With PBEsol, we obtain for Ni3AgSn2Sb (space group Cm) an E_f of -0.15 eV/atom.
Calculations on MgPdAu₆ (space group I4/mmm, No. 139) (-2.4% biaxial strain parallel to (001)) with r²SCAN yield a mean atomic volume of 16.9 Å³/atom.
With HSE06+D3, we obtain for AuNCO (space group Cmcm) (at 8 GPa) a cell parameter a of 3.010 angstrom, a b of 12.47 angstrom, a lattice constant c of 5.478 angstrom, a crystal density of 7.720 g/cm³, a mean nearest-neighbor separation of 1.396 angstrom and a ⟨d⟩ from the Au site to its 2 NNs of 2.040 angstrom.
Calculations on RuCo₄Ni (space group P3m1, No. 156) with MACE-MPA-0 (machine-learned potential) yield a minimum optical phonon frequency ω_min at the Γ point (imaginary modes negative) of 74.66 1/cm.
Calculations on C₂₀H₁₄F₄O₄ (space group P1̄, No. 2) (at a pressure of 2 GPa) with HSE06+D3(BJ) (remark: without LO-TO splitting) yield an ω_max(Γ) of 3296 1/cm.
Calculations on Ba₂MoWO₆ (space group Fm3̄m, No. 225) with MACE-MPA-0 (machine-learned potential) yield a bulk elastic modulus of 141 GPa.
With PET-OMat-S (machine-learned potential), we obtain for Li8Cu (space group I4/mmm) an E_f of 0.00 eV/atom.
With AK13, we obtain for Al₄B₃P₃As₄ (space group R3m, No. 160) (uniaxial [0001] strain of -0.75%) an effective mass of electrons of 0.23 m_e.
Calculations on Sc₄Sb₃Se (space group Cmmm, No. 65) (+1% biaxial strain parallel to (001)) with HSE06 yield a density of states within about 0.2 eV of the Fermi energy of 0.242 states/eV per atom.
Calculations on PdPt₂BiTe (space group P2₁/m, No. 11) with rMS-RPBEl yield an E_f of -0.18 eV/atom.
With MACE-MPA-0 (machine-learned potential), we obtain for hexagonal Gd2O3 (space group P-3m1) (+1.5% biaxial strain in the (10-10) plane) a mean atomic volume of 14.6 Å³/atom. Experimentally, unstrained Gd2O3 (Ia-3) has a volume of 15.80 Å³/atom (293 K, diffraction).
With PBEsol, we obtain for In₃Ga₄Sb₄As₃ (space group R3m, No. 160) (+2.4% biaxial strain parallel to (0001)) an elastic strain energy of 10.06 meV/atom and a ⟨σ∥⟩ (tension positive) of 2.312 GPa.
Calculations on InScO3 (space group R3m) with PBEsol yield a Debye temperature from elastic wave velocities of 468.4 K.
With r²SCAN, we obtain for La₂RhPdB₂N₂ (space group C222, No. 21) an E_f of -1.19 eV/atom.
With MACE-MPA-0 (machine-learned potential), we obtain for Rb₄TeSSe₄ (space group Cm, No. 8) (+0.8% biaxial strain parallel to (100)) an elastic strain energy of 0.292 meV/atom and a ⟨σ∥⟩ (tension positive) of 0.153 GPa.
With HSE12s, we obtain for Ta5In3 (space group Cmmm) (on the lattice of Zr5In3) a density of states within about 0.2 eV of the Fermi energy of 0.542 states/eV per atom.
Calculations on Pb₃ZnSe₂Te₂ (space group Pmm2, No. 25) with PBEsol (remark: doubtful: the gap is so narrow that the bands may be inverted) yield a mh* (harmonic average over directions) of 0.096 m_e.
Calculations on SrCuAs (space group I4₁md, No. 109) with PBEsol yield a computed band gap of 0.00 eV.
With r²SCAN, we obtain for MnCoSn (space group Cmcm, No. 63) a density of states within about 0.4 eV of the Fermi energy of 0.494 states/eV per atom, an electron spin polarization in an energy window around EF of -29.60 % and a largest single-site spin moment (m_max) of 3.817 μ_B.
With PBEsol, we obtain for Sc₅Sb₄S (space group I4/m, No. 87) a mean atomic volume of 22.9 Å³/atom.
Calculations on LaNiO6Br (space group P312) (spins 120° spiral) with HSE06 (remark: doubtful: the k-mesh, or the interpolation on it, may be too coarse) yield a total energy relative to the ferromagnetically initialised calculation of -9.117 meV per Ni atom.
With PBEsol, we obtain for NdBiSbO₄Cl (space group I4/mmm, No. 139) a density of states within about 0.4 eV of the Fermi energy of 0.616 states/eV per atom, an electron spin polarization in an energy window around EF of 96.48 % and a largest single-site spin moment (m_max) of 2.781 μ_B.
Calculations on hexagonal ditantalum nitride (space group P3̄1m, No. 162) (-0.75% biaxial strain parallel to (0001)) with PBEsol yield a density of states within about 0.2 eV of the Fermi energy of 0.347 states/eV per atom, an elastic strain energy of 2.247 meV/atom and a ⟨σ∥⟩ (tension positive) of -3.469 GPa.
With PBEsol, we obtain for InAlPSb (space group P4̄m2, No. 115) a c44 of 36.81 GPa, a Poisson's ratio (Voigt–Reuss–Hill average) of 0.291, an empirically estimated Vickers hardness of 4.362 GPa, a longitudinal wave velocity of the polycrystalline aggregate of 4.654 km s⁻¹, a polycrystalline shear wave velocity of 2.527 km s⁻¹ and a Debye temperature from elastic wave velocities of 279.7 K.